Calculated properties

Crystal & Space group & System & Method & Remark & Result & lab value \\
\hline
Ga3AlO6 & Cm & +1% biaxial strain in the (100) plane, other dimensions held & PBE & - & average nearest-neighbor distance 1.888 Å; min. O–1NN distance 1.866 Å; longest O–neighbour distance in the first coordination sphere 2.121 Å & - \\
CrKO$_2$ & No. 12 & - & r2SCAN & - & maximum zone-centre vibrational frequency of the computational cell 565.3 cm-1; largest local magnetic moment (spin contribution) 2.443 μ_B & - \\
3R-CuInO$_2$ & - & - & MACE-MPA-0 (machine-learned potential) & without LO-TO splitting & highest-frequency Γ mode without LO–TO splitting 581 cm-1 & highest zone-centre phonon = 678 cm⁻¹ (3-layer polytype, powder, Raman) \\
HgSe$_2$Sn & - & atomically thin sheet & LDA & doubtful & ionization potential 5.63 eV & - \\
cubic perovskite O$_3$PbTi & - & - & r2SCAN+rVV10 & - & bulk modulus K 198 GPa & O3PbTi (tetragonal perovskite, P4mm): bulk modulus = 85.7 GPa (X-ray diffraction) \\
MgO$_4$Pb$_3$ & No. 123 & - & PBEsol & - & lowest zone-centre optic mode frequency (negative when imaginary) -358.8 cm-1 & - \\
sellaite (F$_2$Mg) & - & external pressure of 10 GPa & PET-MAD-S 1.6 (machine-learned potential) & - & volume per atom 10.0 A^3/atom & F2Mg (P42/mnm) at ambient pressure: volume = 10.88 Å³/atom (diffraction) \\
zinc blende Si$_{0.5}$Ge$_{0.5}$ & - & - & PBE & - & isotropic Poisson ratio (VRH) 0.203; hardness (Vickers, empirical estimate) 8.352 GPa; longitudinal sound velocity v$_l$ (polycrystalline) 6.263 km/s; v$_t$ (polycrystal) 3.823 km/s; θ$_D$ from the mean sound velocity 447.9 K & - \\
HfNiSi$_4$V & No. 63 & - & PBE & - & largest local magnetic moment (spin contribution) 0.250 μ_B & - \\
Cl$_6$SnTl$_2$ & No. 225 & lattice fixed to that of K$_2$SnCl$_6$ & r2SCAN & - & calculated smallest direct gap 2.956 eV & - \\
Ti3SnS8 & - & sheet & HSEsol & - & calculated VBM–CBM gap 0.46 eV & - \\
NbO$_6$Pb$_2$Ti & No. 123 & - & SevenNet-l3i5 (machine-learned potential) & - & shear modulus (VRH average) 70.34 GPa; aggregate Young's modulus Y (VRH) 184.2 GPa; elastic constant C$_{11}$ 285.8 GPa; elastic constant C$_{12}$ 98.43 GPa; elastic constant C$_{13}$ 101.0 GPa; elastic constant C$_{33}$ 278.3 GPa & - \\